DFT results

DFT (PBE) gives SmNi₂B₂ (space group C2/c, no. 15) a mean atomic volume of 12.5 Å3/atom.
DFT (PBEsol) predicts that CdB₂CSi (space group Ima2, no. 46) (under 9 GPa) has a mean atomic volume of 11.8 Å3/atom.
DFT (PBE) predicts that CrSi₂ (chromium disilicide) (space group Fm-3m, no. 225) has a mean atomic volume of 15.4 Å3/atom. In experiments on CrSi2 (P6422), the volume is 12.02 Å³/atom (diffraction).
PW91 gives AgCuAl (space group P3m1, no. 156) a mean atomic volume of 15.3 Å3/atom.
SevenNet-0 (machine-learned potential) predicts that Pt₂Ni₂GeSi₃ (space group Pm, no. 6) (-0.8% (001) biaxial strain) has a mean atomic volume of 14.1 Å3/atom.
MACE-MPA-0 (machine-learned potential) predicts that Ti₅Mo₂C₃N₄ (space group Cm, no. 8) (+1.5% (001) biaxial strain) has a mean atomic volume of 10.1 Å3/atom.
DFT (PBE) predicts that Hf3ZrN4 (space group C2/m) has a mean atomic volume of 11.8 Å3/atom.
DFT (PBEsol) predicts that SrCaO₂ (space group P-6m2, no. 187) (uniaxially strained by -1% along [1-100]) has a mean atomic volume of 15.0 Å3/atom.
DFT (r2SCAN) predicts that Nb₃Ta₃PtAl (space group R3, no. 146) (+0.75% (0001) biaxial strain) has a mean atomic volume of 17.4 Å3/atom.
GFN1-xTB (tight binding) predicts that GaAl₂P₃ (space group P3m1, no. 156) (-1.5% (11-20) biaxial strain) has a mean atomic volume of 21.3 Å3/atom.
DFT (PBEsol) predicts that β-germanium telluride has a mean atomic volume of 25.8 Å3/atom. When it is measured, the volume is 27.27 Å³/atom (diffraction).
PET-OMat-S (machine-learned potential) gives Cu3Au-type TiZn₃ a mean atomic volume of 15.1 Å3/atom. Experiment gives it a volume of 15.20 Å³/atom (diffraction).